| compound | space group | system | experiment | method | remark | result |
|---|---|---|---|---|---|---|
| tetragonal TlAg₁₆Al₇B₈Se₃₂ | No. 81 | - | - | r2SCANh | - | volume 22.0 Å^3/atom |
| triclinic Zn₁₆Ge₁₅BiSb₃₁Te | No. 1 | - | - | HSEsol | - | mass density 5.75 g/cc; E_hull (compound itself excluded from the hull) 45 meV/atom |
| orthorhombic YCu₈ | No. 71 | - | - | r²SCAN | - | magnetic moment per atom 0.00 μB/atom |
| monoclinic Pd₅B | No. 14 | (111̄) surface plane | - | r²SCAN | on (11−1), C next to Pd, O to B and Pd | r2SCAN dissociative adsorption energy of CO₂ (adjacent fragments) -0.93 eV |
| SrTaO3 | I4/mcm | - | - | r²SCAN | - | ΔHf -3.12 eV atom⁻¹ |
| rhombohedral Th₂GeTe | No. 166 | - | - | PBEsol | - | K0 87 GPa |
| LiAg4F5 | I4 | - | - | HSE06 | - | calculated smallest direct gap 1.77 eV |
| tetragonal Co₄PtB₃ | No. 140 | - | - | r²SCAN | - | K0 238 GPa |
| Ti2Re | P-3m1 | - | - | the RPA on formation and cohesion (on r2SCAN's orbitals) | from hcp Ti | formation energy from exact exchange plus RPA correlation (EXX+RPA) -0.29 eV atom⁻¹ |
| tetragonal Ba₄O(O₂)₃ | No. 139 | - | - | r²SCAN | - | magnetic moment per atom 0.00 μB/atom |
| HgIn2Se4 | Fd-3m | - | HgIn2Se4 (I-4): band gap = 1.45 eV | r2SCAN+rVV10 | - | calculated energy gap 0.00 eV |
| triclinic CsRbPdGe₂ | No. 2 | - | - | r2SCAN+rVV10 | - | ΔHf -0.24 eV atom⁻¹ |
| MnIrB | Cmcm | (101) surface | - | r²SCAN | - | work function φ 4.86 eV |
| orthorhombic TlCu₂TaS₄ | No. 40 | hafnium-for-tantalum substitution | - | r2SCAN, against HSE06's band edges | - | depth of the impurity acceptor level above the top of the valence band 0.34 eV; depth of the defect's deepest level from the nearer band edge 0.34 eV |
| CuPt-ordered Ga₀.₅Al₀.₅As | - | - | - | derived from a search for surface states (r2SCAN) | may differ on a face or cut of like energy | surface-to-bulk band gap ratio (semilocal DFT) 96 % |
| monoclinic BeAl₂SiO₆ | No. 14 | - | - | r2SCAN+rVV10 | - | rigidity modulus 142 GPa; elastic modulus 351 GPa |